DFT results

When ZnMgSeS (P3m1) is calculated with hybrid DFT (HSE06), the theoretical least direct gap is 3.09 eV.
We ran DFT (r2SCAN) on CeLi$_6$K$_2$O$_6$ (R$\bar{3}$) and found that its theoretical least direct gap is 2.71 eV.
When wurtzite-derived Mg$_2$PN$_3$ is calculated with hybrid DFT (HSE06), the theoretical least direct gap is 5.80 eV.
We ran hybrid DFT (HSE06) on TiMg$_6$O$_8$ (C2/m) and found that its theoretical least direct gap is 4.44 eV, its density is 3.60 g/cm³ and its energy above competing phases is 21 meV/atom.
We ran hybrid DFT (HSE06) on monocalcium aluminate (CaAl$_2$O$_4$) (Pmmn) and found that its theoretical least direct gap is 6.42 eV.
When Al$_2$Li$_3$SbTe$_2$Br$_2$ (I$\bar{4}$m2) is calculated with hybrid DFT (HSE06), the theoretical least direct gap is 2.23 eV.
When Cs2ZnSnSe4 (P42/mcm) is calculated with hybrid DFT (HSE06), the theoretical least direct gap is 1.87 eV.
We ran hybrid DFT (HSE06) on ZrCu$_4$Te$_4$ (I$\bar{4}$2m) and found that its theoretical least direct gap is 2.18 eV.
We ran hybrid DFT (HSE06) on thallium metavanadate (TlVO$_3$) (Pbcm) and found that its theoretical least direct gap is 4.44 eV, its density is 5.73 g/cm³ and its energy above competing phases is -6 meV/atom. In the lab, TlVO3 (Pbcm) shows a density of 6.09 g/cm³ (290 K).
We ran hybrid DFT (HSE06) on Sr$_3$BaTe$_2$Se$_2$ (R$\bar{3}$m) and found that its theoretical least direct gap is 3.09 eV.
When Sn$_3$HfS$_8$ (P6$_3$mc) is calculated with HSE06+D3, the theoretical least direct gap is 1.36 eV, the density is 5.01 g/cm³ and the energy above competing phases is 50 meV/atom.
We ran hybrid DFT (HSE06) on hexagonal Al$_4$SiC$_4$ and found that its theoretical least direct gap is 2.67 eV, its density is 3.05 g/cm³ and its energy above competing phases is 51 meV/atom. When it is measured, the smallest direct gap is 3.2 eV (hexagonal wurtzite-type Al4SiC4, phase modulated spectroscopic ellipsometry) and the density is 3.03 g/cm³ (hexagonal).
We ran hybrid DFT (HSE06) on Na$_2$HI (Cmcm) and found that its theoretical least direct gap is 4.61 eV and its theoretical band gap with spin-orbit coupling is 4.40 eV.
When SnZnCu$_2$Se$_3$S (P1) is calculated with hybrid DFT (HSE06), the theoretical least direct gap is 0.91 eV and the theoretical band gap with spin-orbit coupling is 0.86 eV. Experiment gives Cu2ZnSn(S0.25Se0.75)4 (alloy, kesterite, I-4) an optical gap of 1.1 eV (film, solar cell absorber, S/(S+Se) ratio by EDS, external quantum efficiency).
When Ga$_3$Mg$_2$Ag$_2$NaS$_8$ (Pc) is calculated with hybrid DFT (HSE06), the theoretical least direct gap is 2.94 eV, the theoretical band gap with spin-orbit coupling is 2.92 eV, the density is 3.48 g/cm³ and the energy above competing phases is 10 meV/atom.
When Hf4N4PoTe (P2/c) is calculated with HSEsol, the theoretical least direct gap is 1.45 eV, the theoretical band gap with spin-orbit coupling is 1.05 eV, the density is 9.98 g/cm³ and the energy above competing phases is 31 meV/atom.
We ran hybrid DFT (HSE06) on Ga$_2$Li$_3$N$_3$ (R$\bar{3}$m) and found that its theoretical least direct gap is 1.98 eV and its density is 3.97 g/cm³.
We ran hybrid DFT (HSE06) on Ag2GeSeS2 (Cmc21) and found that its theoretical least direct gap is 1.47 eV and its theoretical band gap with spin-orbit coupling is 1.46 eV.
When Ac$_2$Pb$_2$O$_7$ (Fd$\bar{3}$m) is calculated with hybrid DFT (HSE06), the theoretical least direct gap is 1.83 eV.
When Rb3LaIrO6 (P63/mmc) is calculated with hybrid DFT (HSE06), the theoretical least direct gap is 2.06 eV.
We ran hybrid DFT (HSE06) on InAgF$_6$ (R$\bar{3}$) and found that its theoretical least direct gap is 2.94 eV and its theoretical band gap with spin-orbit coupling is 2.89 eV.
When V$_2$BaTeO$_8$ (P2$_1$/c) is calculated with hybrid DFT (HSE06), the theoretical least direct gap is 3.97 eV.
We ran hybrid DFT (HSE06) on KBa7Bi2SbTe3 (P21/m) and found that its theoretical least direct gap is 1.61 eV and its theoretical band gap with spin-orbit coupling is 1.30 eV.
We ran hybrid DFT (HSE06) on Bi$_2$KOS$_2$Cl (P4/nmm) and found that its theoretical least direct gap is 1.42 eV.